Calculated properties

[DFT-r2SCAN] beta-bismuth monoiodide: calculated largest eigenvalue gap in the neighborhood of the Fermi level = 0.825 eV, calculated gap between the highest occupied and lowest unoccupied levels = 0.825 eV; vs measured: band gap = 0.09 eV (ARPES)
[DFT-PBEsol] α-calcium fluoride, Se_F, sublattice concentration 1/16: cell parameter a = 5.581 angstrom, doped-site bond distance d_avg, averaged over the 4 nearest neighbours = 2.626 angstrom, change in average atomic volume = 9.181 %
[r2SCAN+D3(BJ)] Mo2SSe2Te (P3m1, #156), P_Te (site 2 of 2), sublattice concentration 1/6: substitutional energy = 0.2 eV
[MACE-MPA-0 (machine-learned potential)] ZrTi3O8 (Pm, #6), Zr_i⁰, 24-atom cell, μi = μi(pure element) (remark: doubtful): formation energy E_f = 0.9 eV
[DFT-PBEsol] Li2SnN2 (P-3m1, #164), (11-20) face, 4.9 Å thick film: ionization energy = 4.3 eV
[TPSS] PtPdSe2S2 (P21/c, #14), (001) face, 8.4 Å thick film (remark: doubtful: it includes the strain energy of another functional's geometry): surface energy σ = 0.5 J m-2
[rVV10] PbBr2 (lead bromide) (P3m1, #156), two-dimensional structure, 2 layers thick: cleaving energy = 0.2 J m-2
[r2SCAN+D3(BJ)] portlandite CaH2O2, P_O, sublattice concentration 1/12: calculated largest eigenvalue gap in the neighborhood of the Fermi level = 2.840 eV, calculated gap between the highest occupied and lowest unoccupied levels = 0.000 eV